| Compound | Space group | System | Functional | Remark | V/N [Å^3/atom] | lab value |
|---|---|---|---|---|---|---|
| monoclinic GeCSi6 | Pm | - | PET-OMat-S (machine-learned potential) | - | 18 | - |
| tetragonal molybdenum iron scandium nitride (MoFe2ScN) | P4/mmm | - | r2SCAN | not the ground state | 13 | - |
| tetragonal Ru-Pd-Al compound RuPdAl2 | P4/mmm | - | PET-OMAD-S (machine-learned potential) | - | 13 | - |
| cubic BaPbO3 | Pm-3m | - | r2SCAN | - | 16 | BaPbO3 (C2/m): volume 15.47 Å³/atom (diffraction) |
| hexagonal Sr-Ag-Ga compound SrAg3Ga2 | P6/mmm | - | SCAN | - | 20 | - |
| orthorhombic HgGePAs | I212121 | - | LDA | - | 23 | - |
| rhombohedral nickel boride (NiB4) | R-3m | +2% equibiaxial strain in (0001) | HSE06 | - | 7 | - |
| rhombohedral CaMgPH | R-3m | - | r2SCAN | - | 19 | - |
| rhombohedral InAl3P2As2 | R3m | P = 6 GPa | AM05 | - | 21 | - |
| rhombohedral cesium rubidium gold phosphide (CsRb2Au3P2) | R-3m | - | LDA | - | 26 | - |
| orthorhombic Ba-Sr-Pd-Ag compound BaSrPdAg | Amm2 | +1% equibiaxial strain in (001) | r2SCAN+SOC | - | 32 | - |
| monoclinic HgInSbS | Cm | - | HSE06 | - | 31 | - |
| tetragonal La-Cu-Au compound LaCuAu2 | I4/mmm | - | PBEsol | - | 21 | - |
| tetragonal Cd2ZnSe2Te | I-4m2 | - | PET-OMAD-S+D3(BJ) (machine-learned potential) | - | 27 | - |
| Mg2Zn2S3Te | Amm2 | - | PBEsol | - | 23 | - |
| trigonal lithium hafnium zirconium selenide (Li3HfZr2Se6) | P-31m | - | PET-OMAD-S (machine-learned potential) | - | 19 | - |
| cubic Nb4GeSn3 | P-43m | - | PBEsol | - | 29 | - |
| orthorhombic La-Sc compound La2Sc | Cmcm | - | rev-vdW-DF2 | - | 33 | - |
| Cs2CaCl2I2 | I4/mmm | +3% uniaxial strain along [100] | PBEsol | - | 40 | - |
| BFCl2 | Cmcm | at 1.5 GPa | optB88-vdW | - | 18 | - |
| tetragonal Ba2CrTaSO5 | I4mm | - | OFR2 | not the ground state | 14 | - |
| Cs2RbWBr6 | Fm-3m | - | PBEsol | - | 37 | - |
| ZrTe | P4/nmm | - | r2SCAN | - | 26 | ZrTe (P-6m2): volume 23.68 Å³/atom (diffraction) |
| monoclinic hafnium tin telluride (HfSnTe4) | C2/m | - | rVV10 | - | 33 | - |
| CdTe (cadmium telluride) | - | P = 4 GPa | r2SCAN | - | 33 | CdTe (F-43m) at ambient pressure: volume 34.01 Å³/atom (diffraction) |
| tetragonal Ir-Cu-Zn compound Ir2CuZn | P4mm | ε_[100] = +1.5%, uniaxial | PBEsol | - | 13 | - |
| trigonal mercury tin lead sulfide (Hg4Sn3PbS4) | P3m1 | - | r2SCAN | doubtful: it relaxed to a cell whose proportions differ from the given one's by over 8% | 28 | - |
| hexagonal Hf-Ni-Al compound HfNi6Al | P-6m2 | - | rev-vdW-DF2 | - | 12 | - |
| orthorhombic potassium gold selenide (KAuSe) | Cmcm | - | r2SCAN | - | 30 | volume 29.27 Å³/atom (diffraction) |
| cubic titanium trialuminide | - | +1% equibiaxial strain in (001) | PET-MAD-S 1.6 (machine-learned potential) | - | 16 | - |
| hexagonal cadmium molybdenum nitride (CdMoN2) | P63/mmc | - | HSE06 | - | 11 | - |
| orthorhombic AlGa2NAs2 | Imm2 | - | PBEsol | - | 18 | - |